{"compound": "triclinic cadmium pyroborate", "space_group": "P-1, No. 2", "method": "GGA-PBE", "net moment [μB/atom]": 0.0}
{"compound": "triclinic HAsOBr2", "space_group": "P-1, No. 2", "method": "rev-vdW-DF2", "net moment [μB/atom]": 0.0}
{"compound": "Sr2LaSbO6", "space_group": "R-3", "method": "r²SCANh", "net moment [μB/atom]": 0.0}
{"compound": "B4SeS3", "space_group": "Pm", "method": "r²SCAN+rVV10", "net moment [μB/atom]": 0.0}
{"compound": "CeScSi-type GdTiGe", "method": "GGA-PBE", "net moment [μB/atom]": 2.9, "observed": "saturation moment per atom = 2.333 μB (polycrystal, 10 K, saturation magnetisation)"}
{"compound": "monoclinic ordered Mg0.5Zn0.5SiO3", "space_group": "C2/c, No. 15", "method": "GGA-PBE", "net moment [μB/atom]": 0.0}
{"compound": "rhombohedral ZrTa4W3C8", "space_group": "R-3m, No. 166", "method": "r²SCAN", "net moment [μB/atom]": 0.0}
{"compound": "KF2", "space_group": "I4/mcm", "method": "PBE0", "net moment [μB/atom]": 0.3}
{"compound": "CdAs2Te4", "space_group": "R-3m", "method": "r²SCAN", "net moment [μB/atom]": 0.0}
{"compound": "orthorhombic AgBaYSe3", "space_group": "Cmcm, No. 63", "method": "GGA-PBE", "net moment [μB/atom]": 0.0}
{"compound": "hexagonal Hf3CoNi2Ga3", "space_group": "P-62m, No. 189", "method": "r²SCAN", "remark": "the magnetic order is undecided", "net moment [μB/atom]": 0.0}
{"compound": "CaFeO3", "space_group": "P21/c", "method": "HSE06", "net moment [μB/atom]": 0.0}
{"compound": "hexagonal NaMo3Se3", "space_group": "P63/m, No. 176", "method": "r²SCAN", "net moment [μB/atom]": 0.0}
{"compound": "monoclinic Na2CrMn3As3", "space_group": "C2/c, No. 15", "method": "r²SCAN", "net moment [μB/atom]": 0.0}
{"compound": "orthorhombic lithium metavanadate", "space_group": "Cmce, No. 64", "method": "r²SCAN+rVV10", "net moment [μB/atom]": 0.0}
{"compound": "rhombohedral ScV2B6", "space_group": "R-3m, No. 166", "method": "r²SCAN", "net moment [μB/atom]": 0.0}
{"compound": "CsMgMn3As3", "space_group": "Pma2", "method": "r²SCAN+rVV10", "net moment [μB/atom]": 0.0}
{"compound": "tetragonal LiCuMoO4", "space_group": "I-4, No. 82", "method": "r²SCAN", "net moment [μB/atom]": 0.0}
{"compound": "tetragonal K2Pt2In", "space_group": "P4/mbm, No. 127", "method": "r²SCAN", "net moment [μB/atom]": 0.0}
{"compound": "monoclinic MgCrP2O7", "space_group": "P2, No. 3", "method": "r²SCAN+U", "net moment [μB/atom]": 0.0}
{"compound": "rhombohedral La3Mn2Fe3O12", "space_group": "R3, No. 146", "method": "r²SCAN", "remark": "the magnetic order is undecided", "net moment [μB/atom]": 0.1}
{"compound": "cubic LuPtIn", "space_group": "F-43m, No. 216", "method": "r²SCAN", "net moment [μB/atom]": 0.0}
{"compound": "Rb6(O2)Br4", "space_group": "R-3c", "method": "r²SCAN+rVV10", "net moment [μB/atom]": 0.0}
{"compound": "ScIr3B2", "space_group": "P6/mmm", "method": "r²SCAN", "remark": "the magnetic order is undecided", "net moment [μB/atom]": 0.0}